First-principles data

Task: estimate the LDA (VWN) result for the (110) surface of Ti3ZnAl [Cmcm] (7.6 Å film).
Answer: density of states within about 0.2 eV of the Fermi level 1.209 states/eV per atom

Q: What does HSE12s give for a (11-20) slab of VTaB4 [P6/mmm] (7.6 Å film)?
A: The density of states within about 0.2 eV of the Fermi level is 0.205 states/eV per atom.

Task: estimate the HSE06 result for Mo4W3HfN8 [Pm].
Answer: density of states within about 0.4 eV of the Fermi level 0.273 states/eV per atom

Task: estimate the PBEsol result for a (0 0 1) slab of zinc tungstate [P2_1/c] (10.3 Å film).
Answer: ionization potential 7.26 eV

Q: What does r2SCAN give for a neutral Co vacancy defect (Va_Co) in Co4VHf [F-43m] (24-atom cell)?
A: The density of states within about 0.4 eV of the Fermi level is 0.966 states/eV per atom and the spin polarisation near the Fermi level is -15.13 %.

Q: What does r2SCAN give for a neutral S vacancy defect (Vac_S) (5-fold site) in MgLiCsS2 [C2/m] (30-atom cell)?
A: The calculated widest gap near the Fermi level is 1.883 eV and the calculated gap between filled and empty levels is 1.776 eV.

Q: What does r²SCAN+rVV10 give for MnAgSe2 [P-3m1]?
A: The volume is 20.0 Å³ per atom.

Q: What does HSE06 give for BaYCuTe3 [Cmcm]?
A: The calculated widest gap near the Fermi level is 1.226 eV and the calculated gap between filled and empty levels is 1.226 eV.

Task: estimate the r2SCAN result for Zn-site Mo (Mo_Zn) in zinc silicate-II (1 in 16).
Answer: net spin moment of the cell 4 μB

Q: What does SevenNet-l3i5 (machine-learned potential) give for a (1 0 0) slab of PtCo2W [I-4m2] (3.7 Å film)?
A: The surface energy is 2.42 J/m².

Task: estimate the r²SCAN+rVV10 result for ordered Zr0.5Ti0.5Te0.75SeS0.25 [Pm] (remark: doubtful: it includes the strain energy of another functional's geometry).
Answer: formation energy -1.26 eV per atom

Q: What does r2SCAN give for double perovskite CoFeLa2O6 [R-3]?
A: The volume is 11.5 Å³ per atom.

Task: estimate the LDA result for a 2D sheet of cadmium bromide.
Answer: ionization potential 7.46 eV

Task: estimate the HSE06 result for a (1 1 0) slab of PdRuLa2 [Fm-3m] (12.6 Å film).
Answer: calculated band gap 0.00 eV

Q: What does PBEsol give for PtN2 [Pa-3]?
A: The lattice constant a is 4.800 Å, the density is 13.40 g/cm³, the mean distance to the nearest neighbour is 1.637 Å and the mean distance from N to its nearest neighbour is 1.419 Å.
Experimentally, it has a = 4.804 Å (synchrotron X-ray diffraction).

Task: estimate the r2SCAN result for TiCu3Al2 [P63/mmc].
Answer: formation energy -0.28 eV per atom

Task: estimate the HSE06 result for the (010) surface of Al5As2Sb3 [Cm] (6.3 Å film).
Answer: calculated smallest direct gap 0.950 eV

Q: What does CAM-B3LYP give for Fe substituting for Si in Mg2GeSiN4 [Pmn21] (1 in 4)?
A: The calculated gap between filled and empty levels is 4.294 eV, the net spin moment of the cell is 4 μB and the largest spin moment on one atom is 3.248 μB.

Task: estimate the r2SCAN result for neutral antisite Te on the Ga sublattice (Te_Ga) in Ga2SiTe [I-42d] (64-atom cell).
Answer: calculated widest gap near the Fermi level 0.612 eV and calculated gap between filled and empty levels 0.000 eV

Q: What does optB88-vdW give for a (1 1 0) slab of Ca8Sr4Ba [C2/m] (5.2 Å film) (remark: doubtful: it includes the strain energy of another functional's geometry)?
A: The surface energy is 0.49 J/m².

Task: estimate the PBEsol result for a (1 1 0) slab of RbCl2F [P4/mmm] (11.2 Å film).
Answer: ionization potential 6.07 eV

Q: What does r2SCAN give for a neutral Co vacancy defect (Vac_Co) (site 2 of 3) in Al6PtCo5 [Cmmm] (36-atom cell, from the pure elements) (remark: doubtful)?
A: The formation energy is 1.33 eV.

Q: What does PBEsol give for a (1 0 0) slab of WZn2MgN4 [I-42m] (11.7 Å film)?
A: The surface energy is 2.23 J/m².

Q: What does PBEsol give for RuCoGa2 [Fm-3m]?
A: The calculated band gap is 0.00 eV.